Calculated properties

Fe$_{3}$RuSi$_{4}$ (space group Im$\bar{3}$m, No. 229) by r²SCAN => magnetic moment 0.0 μB/atom
CsPd$_{3}$Bi$_{5}$ (space group P6mm, No. 183) by r²SCAN => atomic volume 31 A^3/atom
Cs2MgGe4 (space group Fddd) by r²SCAN => E$_{f}$ -0.2 eV atom⁻¹
CsInSnS$_{4}$ (space group P2$_{1}$/m, No. 11) by GGA-PBE => atomic volume 30 A^3/atom
ScMnRh$_{2}$ (space group Fm$\bar{3}$m, No. 225) by r2SCAN+rVV10 => magnetic moment 1.1 μB/atom
BeGa$_{2}$O$_{4}$ (space group Fd$\bar{3}$m, No. 227) by r²SCAN => E$_{f}$ -2.2 eV atom⁻¹
EuS (space group Pm-3m) by r²SCAN => E$_{f}$ -2.1 eV atom⁻¹ [lab value: EuS (Fm-3m): formation enthalpy -106.7 kcal/mol (298 K)]
HfGa$_{4}$ (space group Cmcm, No. 63) by GGA-PBE => magnetic moment 0.0 μB/atom
CoFe2SiN4 (space group Pmn21) by r²SCAN => mass per unit volume 4.95 g cm⁻³, E$_{compound}$ − E$_{competing}$ phases 76 meV per atom, crystal binding energy relative to isolated atoms 5.13 eV atom⁻¹
half-Heusler titanium nickel tin by GGA-PBE => magnetic moment 0.0 μB/atom
Na$_{3}$Ni$_{2}$SbO$_{6}$ (space group C2/m, No. 12) by GGA-PBE => E$_{f}$ -1.3 eV atom⁻¹
Ca$_{2}$MnFeO$_{5}$ (space group Pnma, No. 62) by r2SCAN+U fit to orders, Monte Carlo => antiferromagnetic ordering temperature T_N by total-energy mapping 307 K [lab value: Néel temperature 407 K (brownmillerite)]
LuZnPSe (space group P6$_{3}$mc, No. 186) by HSE => calculated smallest valence-to-conduction band separation at the same k-point 2.85 eV
cesium copper trichloride (space group R$\bar{3}$, No. 148) by r2SCAN+rVV10 => atomic volume 46 A^3/atom [lab value: CsCuCl3 (P6122): volume 26.94 Å³/atom (diffraction)]
thiocyanogen (space group C2, No. 5) by r2SCAN+D4 => mass per unit volume 1.66 g cm⁻³
strontium metaphosphate (space group C2, No. 5), compare: structure by LDA => DFT-LDA atomic volume 13.46 A^3/atom, formation energy in the local density approximation -2.811 eV atom⁻¹ [lab value: SrP2O6 (phase not stated): formation enthalpy -587.5 kcal/mol (derived from vapour pressure data, Knudsen effusion); SrP2O6 (P21/c): volume 13.76 Å³/atom (diffraction)]
Sr$_{2}$NiFeO$_{6}$ (space group Fm$\bar{3}$m, No. 225) by r2SCAN+U => magnetic moment 0.5 μB/atom [lab value: SrFe0.5Ni0.5O3 (alloy, Pm-3m): saturation moment per atom 0.36 μB (5 K, SQUID magnetometry)]
Mn2FeF6 (space group C2/m) by r2SCAN+U => mass per unit volume 4.33 g cm⁻³, E$_{compound}$ − E$_{competing}$ phases 25 meV per atom
Pa$_{2}$CoSb$_{4}$ (space group P$\bar{4}$m2, No. 115) by r2SCAN+rVV10 => degree of current spin polarization (negative when minority-spin dominated) 0.0 %
cesium magnesium bromide (space group Pm$\bar{3}$m, No. 221) by r2SCAN+rVV10 => mass per unit volume 4.31 g cm⁻³, E$_{compound}$ − E$_{competing}$ phases 29 meV per atom, crystal binding energy relative to isolated atoms 3.29 eV atom⁻¹
Ca2MnCl6 (space group C2/m), transition: Curie by r2SCAN+U fit to orders => Curie-Weiss temperature from energy mapping 13 K, magnon band width W$_{mag}$ (fit to spin configurations) 2 meV
Ta$_{8}$HgSe (space group P4mm, No. 99), compare: mixture by RPBE => RPBE band gap 0.00 eV
CrAl (space group Pm$\bar{3}$m, No. 221) by r²SCAN => largest atom-resolved magnetic moment 3.30 Bohr magnetons, magnetisation μ$_{0M}$ 0.00 T, unsigned degree of spin polarisation at E$_{F}$ 0.0 %, energy advantage of parallel spin alignment over the best alternative arrangement -177 meV per magnetic atom
ThMn$_{2}$Fe$_{2}$Si$_{4}$ (space group P4mm, No. 99) by r²SCAN => atomic volume 14 A^3/atom
Ba$_{2}$EuBiO$_{6}$ (space group R$\bar{3}$, No. 148) by the Hubbard-I limit (on PBEsol, with multiplets scaled to measurement) => Hubbard-I f-ion valence 3, energy to transfer an electron from the valence band to the f shell (Hubbard-I) 3.3 eV
Na$_{4}$TeO$_{5}$ (space group I4, No. 79), start: HSE06 by G0W0@HSE06 => minimum direct G0W0 band gap (HSE06 starting point) 5.52 eV, difference between the lowest direct and fundamental band gaps (E$_{dir}$ − E$_{g}$) from G₀W₀ on top of HSE06 0.31 eV
LaBS$_{3}$ (space group Pna2$_{1}$, No. 33) by HSEsol => magnetic moment 0.0 μB/atom
potassium tetrafluoroargentate(III) (space group I4/mcm, No. 140) by r²SCAN => magnetic moment 0.0 μB/atom
K3PrS3 (space group R3c) by r²SCAN => mass per unit volume 3.00 g cm⁻³
Mn$_{2}$Ga$_{5}$ (space group P4/mbm, No. 127) by GGA-PBE => atomic volume 15 A^3/atom [lab value: volume 15.19 Å³/atom (293 K, diffraction)]
BaLaCoO$_{4}$ (space group P2$_{1}$, No. 4) by r2SCAN+U => atomic volume 15 A^3/atom
CoCl2 (space group I-42d) by r2SCAN+U => atomic volume 26 A^3/atom [lab value: CoCl2 (R-3m): volume 21.09 Å³/atom (diffraction)]